DFT results

DFT (r2SCAN) predicts that the CaTi5O11(100) surface (Pnma) (outermost layer 2 O, subsurface 2 Ti and 3 O) has an E_surf of 1.25 J/m2.
DFT (r2SCAN) predicts that v(P)^× in Al5P3Se3 (Pmm2) (1c site (0.5, 0, 0.75), under P-rich conditions) has a defect formation enthalpy ΔHf of 4.42 eV.
hybrid DFT (HSE06) gives Se vacancy in Ga5P3Se3 (Pmm2) (site 1b at 0 0.5 0.26) a transition level (0/2+) above Ev of 0.02 eV, a transition level (0/2+) below Ec of 1.57 eV, an acceptor level (−/0) above Ev of 1.08 eV, an acceptor level (−/0) below Ec of 0.51 eV, a double acceptor level (2−/−) above Ev of 1.48 eV and a double acceptor level (2−/−) below Ec of 0.11 eV.
DFT (r2SCAN) predicts that the (031) surface of Y3MgRuIr2Zn2 (Amm2) (ending in Zn over Y) has a workfunction of 3.00 eV.
r²SCAN+rVV10 gives the C10H8CoN8O2(100) surface (P-1) (outermost layer a half-occupied layer of O2H2, subsurface a half-occupied layer of H, CNH2 (out of C2N2H2), a half-occupied layer of C, H, CN (out of C2N2H2), a half-occupied layer of H, H, a half-occupied layer of O2H2 and N, from the bulk band edges) an ionization potential (IP) of 5.24 eV.
r²SCAN+rVV10 with HSE06 band edges gives Te(i) in ScInTe3 (Cmc2_1) (remark: further charges may be stable) an unpaired electron count at charge +1 of 1, an unpaired electron count at charge 0 of 0.00 and an unpaired electron count at charge -2 of 0.00.
hybrid DFT (HSE06) gives the (010) surface of insoluble anhydrite (anhydrous calcium sulfate) (outermost layer 2 O, subsurface CaS, from the bulk band edges) an electron affinity of 0.45 eV.
DFT (r2SCAN) predicts that the LiMgPdSn-type CrFeCoGa(111) surface (outermost layer Fe, subsurface Cr and, on the other side, outermost layer Ga, subsurface Co) has an averaged surface energy E_surf of 2.64 J/m2 and a directionally averaged mean tensile surface stress f of 1.1 N/m.
r²SCAN+rVV10 with HSE06 band edges predicts that Li(i) in alpha-Bi2O2(SeO3) (remark: further charges may be stable) has an unpaired electron count at charge +1 of 0.00 and an unpaired electron count at charge 0 of 1.
r²SCAN on a learned potential's paths predicts that migration of the iron vacancy in tetragonal iron hemiboride (path: the easiest that leads in all three directions) has a 3D migration barrier of 1.85 eV.
r²SCAN with HSE06 band edges predicts that Cr(Ga) in ordered Ga1.75Al0.25O3 (P-1) (most favourable growth environment for this defect, position 2i, (x, y, z) = (0.09, 0.09, 0.7)) has an energy of formation for net charge +3 with the electron chemical potential at the VBM of -3.38 eV, an energy of formation for net charge +2 with the electron chemical potential at the VBM of -2.80 eV, an energy of formation for net charge +1 with the electron chemical potential at the VBM of -1.44 eV, an energy of formation for net charge 0 with the electron chemical potential at the VBM of 1.59 eV and an energy of formation for net charge -1 with the electron chemical potential at the VBM of 6.15 eV.
DD-RSH-CAM gives Mo(V) in calcium metavanadate (C2/m) a donor level (0/+) above Ev of 4.42 eV and a donor level (0/+) below Ec of 1.99 eV.
DFT (r2SCAN) predicts that the Sc4AsS2(001) surface (Cmcm) (outermost layer a half-occupied layer of ScAs, subsurface Sc) has an outward shift δz of outer Sc atoms with respect to mid-slab of -0.06 Å and an outward shift δz of outer As atoms with respect to mid-slab of -0.38 Å.
r²SCAN+rVV10 with HSE06 band edges gives F on Te's site in Rb2Te3 (Pnma) (site 4c at 0.24 0.25 0.78) an E_ZPL (electron capture, initial charge 0) of 0.72 eV, a dFC (electron capture, initial charge state 0) of 0.35 eV, an average phonon energy for electron capture in charge state 0 of 12 meV, a HR factor S, lower limit (e⁻ capture, charge state 0) of 29.4, a classical electron capture barrier for charge state 0 of 0.10 eV and a photoluminescence peak energy for radiative recombination of a conduction-band electron with the defect in charge state 0 of 0.37 eV.
hybrid DFT (HSE06) predicts that the N(Si)-Ni(i) associate in diamond cubic elemental silicon (remark: the host may rearrange around N_Si–Ni_i(0)) has a net spin moment at charge 0 of 1 μ_B.
r²SCAN+rVV10 with HSE06 band edges gives Mg(In) in CdInPS (R3m) (in the growth environment that most promotes this defect) an energy of formation for net charge 0 with the electron chemical potential at the VBM of 1.97 eV and an energy of formation for net charge -1 with the electron chemical potential at the VBM of 2.02 eV.
hybrid DFT (HSE06) predicts that v(Sr) in SrMoN3 (P1) (Wyckoff position 1a (0.06, 0.54, 0.47)) (remark: further charges may be stable) has an acceptor level (−/0) above Ev of 0.60 eV, an acceptor level (−/0) below Ec of 0.82 eV, a double acceptor level (2−/−) above Ev of 1.16 eV and a double acceptor level (2−/−) below Ec of 0.26 eV.
r²SCAN+rVV10 with HSE06 band edges gives Se(S) in GeAsS (Pnna) (in the growth environment that most promotes this defect) (remark: further charges may be stable) an energy of formation for net charge 0 with the electron chemical potential at the VBM of -0.04 eV.
DFT (r2SCAN) predicts that the BaCa2Mg9(10-11) surface (R-3m) (outermost layer a half-occupied layer of Ba, subsurface Mg) has an E_surf of 0.72 J/m2.
r²SCAN with HSE06 band edges gives P(i) in KSi2P3 (C2/c) a donor level (0/+) above Ev of 1.48 eV, a donor level (0/+) below Ec of 0.20 eV, an acceptor level (−/0) above Ev of 1.57 eV and an acceptor level (−/0) below Ec of 0.11 eV.
r²SCAN with HSE06 band edges predicts that Ta vacancy in sulvanite-type Cu3TaS4 (P-43m) (remark: further charges may be stable) has an unpaired electron count at charge +1 of 0.00, an unpaired electron count at charge 0 of 1, an unpaired electron count at charge -1 of 2, an unpaired electron count at charge -2 of 1 and an unpaired electron count at charge -3 of 0.00.
hybrid DFT (HSE06) predicts that Li(i) diffusion in diamond-cubic germanium (charge state +1) has an Em (3D) of 0.47 eV.
r²SCAN+rVV10 predicts that the (001) surface of SrCl2·2H2O (C2/c) (ending in H over O and H, from the bulk band edges) has an ionization potential (IP) of 7.44 eV.
hybrid DFT (HSE06) predicts that the CuSb6O8(SO4)2(010) surface (P-1) (outermost layer 2 O, subsurface Sb, from the bulk band edges) has an ionization potential (IP) of 7.39 eV.
DFT (r2SCAN) gives the Ca3BiO6(10-11) surface (R-3) (outermost layer a half-occupied layer of Bi, subsurface CaO2) an average surface stress (fxx + fyy)/2 (positive in tension) of 0.1 N/m.
r²SCAN with HSE06 band edges gives O(i) in PtP2O6 (Pmna) (remark: further charges may be stable) an acceptor level (−/0) above Ev of 1.40 eV, an acceptor level (−/0) below Ec of 2.99 eV, a double acceptor level (2−/−) above Ev of 2.72 eV and a double acceptor level (2−/−) below Ec of 1.67 eV.
r²SCAN+U+rVV10 predicts that the (100) surface of Bi2CoO3(SO4) (Pbcm) (outermost layer a half-occupied layer of O, subsurface S, a half-occupied layer of O and 2 O, from the bulk band edges) has an electron affinity of 4.30 eV.
hybrid DFT (HSE06) gives the lutetium orthoaluminate perovskite(100) surface (outermost layer 2 O, subsurface Lu, from the bulk band edges) an electron affinity of 0.04 eV.
Experimentally, Sb2Se3 (orthorhombic, Pbnm setting, Pnma) has an ionisation energy of 5.13 eV ((100) face, XPS valence band edge and secondary electron cut-off). r²SCAN+rVV10 gives the diantimony triselenide(100) surface (P2_1/m) (outermost layer Se, subsurface SbSe, from the bulk band edges) an ionization potential (IP) of 4.92 eV.
r²SCAN+rVV10 predicts that a chemically disordered alloy of HfxCo1−xS2 (x = 0.952) (P-3m1) has a ⟨dNN(Hf–S)⟩ of 2.54 Å and a ⟨dNN(Co–S)⟩ of 2.36 Å.
DFT (r2SCAN) gives the NaYTiO4(211) surface (Pbcm) (outermost layer O (out of Na2O), subsurface 2 Na (out of Na2O) and 2 O) an outward shift δz of outer O atoms with respect to mid-slab of -0.36 Å.
r²SCAN with HSE06 band edges predicts that Li(Ca) in Sr5CaAl2O8F2 (Fmm2) (in the growth environment that most promotes this defect) (remark: further charges may be stable) has an energy of defect formation with the Fermi level at the gap centre of -0.59 eV.